{"formula": "Na5Nd4Ge4O16F", "sg": "I-4", "xc": "DFT-r2SCAN", "strongest Raman line [cm-1]": 800, "strongest Raman line percent of area": 17, "strongest Raman line efficiency [×10⁻⁹ per cm per sr]": 49, "total Raman efficiency [×10⁻⁹ per cm per sr]": 280, "mean electronic permittivity": 3.19}
{"formula": "alpha-cristobalite SiO2", "sg": "P41212", "xc": "DFT-r2SCAN", "strongest Raman line [cm-1]": 420, "strongest Raman line percent of area": 43, "strongest Raman line efficiency [×10⁻⁹ per cm per sr]": 28, "total Raman efficiency [×10⁻⁹ per cm per sr]": 64, "mean electronic permittivity": 2.20, "measured": "electronic permittivity 2.2 (along c)"}